First-principles data

We ran r2SCAN on Ti2Nb8Mo intermetallic in C2/m and found that its ⟨V_Bader⟩(Ti) is 12.3 Å3, its ⟨V_Bader⟩(Nb) is 18.7 Å3 and its ⟨V_Bader⟩(Mo) is 19.4 Å3.

We ran r2SCAN on BaIrO2 (barium iridium oxide) in Cmcm and found that its net spin moment is 0.00 μ_B/atom.

We ran r2SCAN on Y3Zn2Si3 in Cmcm and found that its 4d orbital population per Y atom (occupied states) is 2.3, its Y 4d-band center vs. E_F (occupied states) is -2.12 eV, its 3d orbital population per Zn atom (occupied states) is 9.9, its Zn 3d-band center vs. E_F (occupied states) is -7.82 eV, its 3p orbital population per Si atom (occupied states) is 3.3 and its Si 3p-band center vs. E_F (occupied states) is -2.99 eV.

We ran r2SCAN+rVV10 on ordered Sr0.5Ca0.5LaSe2 in P2/m and found that its ΔH_f is -2.26 eV atom⁻¹.

When Na2BeO2 (sodium beryllium oxide) in P2_1/c is calculated with r2SCAN, the atomic volume is 11.6 A^3/atom. As measured, Na2BeO2 (P21) has a volume of 11.89 Å³/atom (diffraction).

We ran r2SCAN on Th4Ge3N2 in C2/m and found that its ρλ product along the least favorable axis is 357 ×10⁻¹⁶ Ω m².

We ran HSE06 on BiSnTe2 (bismuth tin telluride) in Cmcm and found that its bandgap calculated with spin–orbit coupling (SOC) is 0.00 eV.

We ran r2SCAN on CaYIn2 intermetallic in P4/mmm and found that its imaginary part of the interband dielectric function at 3 eV is 9.5 and its imaginary part of the interband dielectric function at 5 eV is 5.2.